Calculated properties

r²SCAN+D4 predicts that Sc₅Ge₃ [P6₃/mcm, no. 193] has a formation energy of -0.94 eV/atom.
r²SCAN+U predicts that Mn₃Ta₂O₈ [I4₁/a, no. 88] has a formation energy of -2.68 eV/atom.
rev-vdW-DF2 gives MgZn2-type HfAl₂ a formation energy of -0.44 eV/atom.
In the lab, Ba2TiO4 (P21/c) shows a formation enthalpy of -2243 kJ/mol. PBE+D3 gives Ba₂TiO₄ [P2₁/c, no. 14] a formation energy of -3.09 eV/atom.
MS2 predicts that post-perovskite CaPtO₃ has a formation energy of -1.66 eV/atom.
HSEsol predicts that Cr₂AlC MAX phase [P6₃/mmc, no. 194] has a formation energy of 0.05 eV/atom.
Measurements on HgCl (I4/mmm) find a formation enthalpy of -265.4 kJ/mol for Hg2Cl2 (298 K). optB88-vdW predicts that calomel (HgCl) has a formation energy of -0.67 eV/atom.
In the lab, ZrAl3 (I4/mmm) shows a formation enthalpy of -206 kJ/mol (at 298 K, by solution calorimetry). revTPSS predicts that D023 ZrAl₃ [I4/mmm, no. 139] has a formation energy of -0.51 eV/atom.